cubic La3Li3Sb4 [I-43d, #220] by SCAN+rVV10 => volume per atom 24.9 Å3/atom
orthorhombic Mo2Co3RhCu2 [C222, #21] by DFT-PBEsol (remark: doubtful: it relaxed to a cell whose proportions differ from the given one's by over 8%) => formation energy per atom 0.02 eV/atom
monoclinic KYSiSe3S [P21, #4] by MACE-MPA-0 (machine-learned potential) => volume per atom 28.3 Å3/atom
Sc3PdO [I4/mcm] by SevenNet-l3i5 (machine-learned potential) => Voigt–Reuss–Hill shear modulus 30.81 GPa, E_VRH 82.99 GPa, elastic constant C11 145.2 GPa, elastic constant C12 58.49 GPa, elastic constant C13 71.86 GPa, elastic constant C33 119.8 GPa
hexagonal Hf2MnO3 [P-62c, #190] by DFT (LDA) => total magnetic moment per atom 0.54 Bohr magnetons per atom
orthorhombic Li3NpO4 [Fmmm, #69], calcium on the lithium site (site 1 of 3), 1 out of 12 by DFT-PBEsol => net magnetic moment of the simulation cell (spin only) 9 μB, largest atomic spin magnetic moment 1.874 μB
orthorhombic copper germanate [Pmma, #51], carbon on the germanium site, 1 out of 6 by LDA+U (remark: not the ground state) => theoretical largest spacing between adjacent energy levels near the Fermi level 1.294 eV, theoretical energy gap between occupied and unoccupied states 1.294 eV [experiment: undoped CuGeO3 (Pmma): optical gap 3.5 eV (roughly, at an unstated temperature, from the absorption edge)]
tetragonal CrPt5P [P4/mmm, #123], cobalt on the chromium site, 1 out of 4 by r2SCAN+rVV10 => N(E) within ~0.4 eV of EF 0.577 states/eV per atom, near-EF spin polarization 50.77 %, net magnetic moment of the simulation cell (spin only) 13.13 μB, largest atomic spin magnetic moment 3.399 μB
hexagonal Sr5As3 [P63/mcm, #193], silicon on the arsenic site, 1 out of 12 by DFT (r2SCAN) => N(E) within ~0.4 eV of EF 0.240 states/eV per atom
monoclinic MgSn5Te6 [C2/m, #12], (010) surface plane, film thickness 19.8 Å by DFT-PBEsol => γ_surf 0.38 J/m2
3R-copper aluminum oxide, (11-20) surface plane, film thickness 8.5 Å by DFT (r2SCAN) => ionization potential 4.66 eV
cubic NbIrNi4 [F-43m, #216], neutral niobium vacancy, 24-atom supercell by r2SCAN+rVV10 => N(E) within ~0.4 eV of EF 1.097 states/eV per atom, near-EF spin polarization -39.19 %, net magnetic moment of the simulation cell (spin only) 8.066 μB, largest atomic spin magnetic moment 0.524 μB
CdHg2Zn2Te5 [C2], (100) surface, 5.0 Å film by hybrid DFT (HSE06) => ionization potential 5.57 eV
monoclinic In3Bi3Te5Se [Cm, #8] by hybrid DFT (HSE06) => formation energy per atom -0.26 eV/atom
trigonal Ti3SiO8 [P3m1, #156] by evGW0@r2SCAN => theoretical bandgap energy 6.90 eV
zeta′-Au5Sn, (10-10) surface plane, film thickness 5.9 Å by DFT-PBEsol => ⟨dNN⟩ 2.673 Å, film thickness t from the outermost nuclear positions 4.211 Å, shortest interatomic distance 2.564 Å
tetragonal BaSr3Sb2O [I4mm, #107] by hybrid DFT (HSE06) => volume per atom 32.0 Å3/atom
tetragonal Zn2SiO4 (zinc silicate) [I-42m, #121], (100) surface plane, film thickness 11.8 Å by rigid-ion Morse (force field) => γ_surf 1.24 J/m2
monoclinic NiCu3 [C2/m, #12], neutral copper vacancy (site 2 of 3), 32-atom supercell by DFT (LDA) (remark: doubtful: the average over energy may be far from the value at the Fermi level itself, and can even change the other way) => N(E) within ~0.4 eV of EF 0.583 states/eV per atom
WC-type ZrSe, (11-20) surface plane, film thickness 5.3 Å by PET-OMat-S (machine-learned potential) => γ_surf 1.04 J/m2
trigonal BaZnS2O8 [P-3, #147], neutral sulfur vacancy, 36-atom supercell by vdW-DF-C09 => theoretical energy gap between occupied and unoccupied states 1.632 eV
In3AlN4 [Pc], C substituting for N (site 4 of 4), 1 in 16 by DFT (r2SCAN) => net magnetic moment of the simulation cell (spin only) 1 μB, largest atomic spin magnetic moment 0.404 μB
monoclinic FePt2Ni6 [C2/m, #12], (001) surface plane, film thickness 14.4 Å by r2SCAN+rVV10 => N(E) within ~0.2 eV of EF 0.895 states/eV per atom, near-EF spin polarization -68.37 %, largest atomic spin magnetic moment 3.201 μB
hexagonal Ta2RuN3 [P-62m, #189], (10-10) surface plane, film thickness 4.4 Å by DFT-PBEsol => vacuum work function 4.64 eV